{"formula": "SnGe2SiO8", "sg": "Cmmm", "case": "-1.6% uniaxial strain along [010]", "xc": "HSE06@PBE", "theoretical electronic band gap [eV]": 3.8}
{"formula": "SrAgAs", "sg": "P-6m2", "xc": "DFT (LDA)", "average DOS within approximately ±0.2 eV of the Fermi level [states/eV per atom]": 0.200, "Fermi velocity averaged over the Fermi surface [10⁵ m/s]": 3.771}
{"formula": "ZrCd2Sb", "sg": "I-4m2", "xc": "DFT-PBEsol", "Debye temperature Θ_D from the average sound velocity [K]": 269.4}
{"formula": "Pb2MgSn2S5", "sg": "R-3m", "xc": "SCAN", "remark": "doubtful: it includes the strain energy of another functional's geometry", "formation energy per atom [eV per atom]": -0.7}
{"formula": "BaYLiS3", "sg": "P21/m", "xc": "DFT-HSE06", "theoretical electronic band gap [eV]": 2.7}
{"formula": "silver aluminium selenide (AgAlSe2)", "sg": "P-4m2", "xc": "DFT-r2SCAN", "volume per atom [Å^3/atom]": 25, "experiment": "AgAlSe2 (I-42d): volume 23.83 Å³/atom (diffraction)"}
{"formula": "Ge2Si", "sg": "P63/mmc", "xc": "SevenNet-0 (machine-learned potential)", "formation energy per atom [eV per atom]": 0.4}
{"formula": "Ti2ZrSeTe5", "sg": "P3m1", "xc": "MACE-MPA-0 (machine-learned potential)", "remark": "doubtful: it includes the strain energy of another functional's geometry", "formation energy per atom [eV per atom]": -0.8}
{"formula": "BaSr2CaHf2Ti2O12", "sg": "R3m", "xc": "DFT-PBEsol", "hole effective mass m_h* harmonically averaged over directions [m₀]": 1.317}
{"formula": "Ta2SnS2Se4", "sg": "P3m1", "xc": "HSE06+D3(BJ)", "theoretical electronic band gap [eV]": 0.0}
{"formula": "cubic LAO", "xc": "DFT-r2SCAN", "formation energy per atom [eV per atom]": -3.7, "experiment": "La2Al2O6 (R-3c): formation enthalpy -3588 kJ/mol (298 K)"}
{"formula": "In3AlSb4", "sg": "Pmm2", "xc": "SCAN0", "theoretical electronic band gap [eV]": 1.4}
{"formula": "Mg3Cd3S4Se2", "sg": "P3m1", "xc": "PET-OMAD-S (machine-learned potential)", "min. optical phonon freq. at Γ (imag. as negative) [cm-1]": 24.02}
{"formula": "BeAs2", "sg": "P21/c", "case": "at 5 GPa", "xc": "DFT-r2SCAN", "hole effective mass m_h* harmonically averaged over directions [m₀]": 0.309}
{"formula": "ScZr4TiGe4", "sg": "P4/m", "case": "on the lattice of ScZr4TiSi4", "xc": "r2SCAN+SOC", "average DOS within approximately ±0.2 eV of the Fermi level [states/eV per atom]": 0.847}
{"formula": "K2NiF4-type Ba2ZrO4", "xc": "DFT-r2SCAN", "volume per atom [Å^3/atom]": 17, "experiment": "volume 17.16 Å³/atom (diffraction)"}
{"formula": "C13H16Ru", "sg": "P212121", "case": "at 4 GPa", "xc": "rVV10", "average electron effective mass [m₀]": 3.60}
{"formula": "C18H10Cl2O2Se2", "sg": "P-1", "case": "at 1 GPa", "xc": "DD-RSH-CAM", "theoretical electronic band gap [eV]": 2.6}
{"formula": "Ag2Ni2TeO6", "sg": "C2/m", "xc": "DFT-PBEsol", "lattice parameter a [Å]": 5.259, "cell length b [Å]": 9.013, "length of lattice vector c [Å]": 5.840, "crystal density [g/cc]": 6.838, "mean NN distance [Å]": 2.055, "cell angle beta (conventional cell) [°]": 102.4}
{"formula": "pyrite-type SiN2", "case": "+2.4% uniaxial strain along [001]", "xc": "DFT-r2SCAN", "volume per atom [Å^3/atom]": 7}
{"formula": "tungsten disulphide (WS2)", "sg": "P-6m2", "case": "+1.5% biaxial strain in the (0001) plane, other dimensions held", "xc": "HSE06+D3", "average electron effective mass [m₀]": 0.38}
{"formula": "C14H8S6", "sg": "P21/c", "xc": "vdW-DF-cx", "average electron effective mass [m₀]": 2.47}
{"formula": "LaZnGe2", "sg": "P21/m", "xc": "SevenNet-0 (machine-learned potential)", "bulk modulus B [GPa]": 70}
{"formula": "Li4Nb4SO7", "sg": "Cm", "case": "+2.25% biaxial strain in the (001) plane", "xc": "DFT-PBEsol", "hole effective mass m_h* harmonically averaged over directions [m₀]": 0.704, "E_strained − E_unstrained [meV per atom]": 8.953, "mean in-plane stress (negative in compression) [GPa]": 6.323}
{"formula": "CrV3P4", "sg": "Pm", "case": "+1% biaxial strain in the (001) plane", "xc": "DFT-r2SCAN", "volume per atom [Å^3/atom]": 13}
{"formula": "Pb4CdS2Se3", "sg": "R3m", "case": "at 4 GPa", "xc": "PET-MAD-S 1.6 (machine-learned potential)", "volume per atom [Å^3/atom]": 25}
{"formula": "Hg2Al2SeTe3", "sg": "C2", "xc": "DFT-HSE06", "remark": "doubtful: it includes the strain energy of another functional's geometry", "formation energy per atom [eV per atom]": -0.3}
{"formula": "Hg3ZnS2Se2", "sg": "Cmm2", "case": "-3% uniaxial strain along [100]", "xc": "r2SCANh", "theoretical electronic band gap [eV]": 0.5}
{"formula": "Sc6AlGaO2", "sg": "Fmmm", "xc": "DFT-r2SCAN", "maximum distance from Ga to its first-shell neighbors [Å]": 3.283}
{"formula": "Ni3Pt5Si4", "sg": "I-42m", "case": "I-42m order with 75% unlike pairs", "xc": "LAK", "average DOS within approximately ±0.4 eV of the Fermi level [states/eV per atom]": 0.376}
{"formula": "In3Ag2Co2Sb3", "sg": "P3m1", "case": "at 8 GPa", "xc": "r2SCAN+SOC", "volume per atom [Å^3/atom]": 20}
{"formula": "Fe13Ge3", "sg": "Pm-3m", "case": "+3% uniaxial strain along [111]", "xc": "MS1", "average DOS within approximately ±0.4 eV of the Fermi level [states/eV per atom]": 0.717, "electron spin polarization in an energy window around E_F [%]": -12.90, "largest atomic spin magnetic moment [μ_B]": 2.492}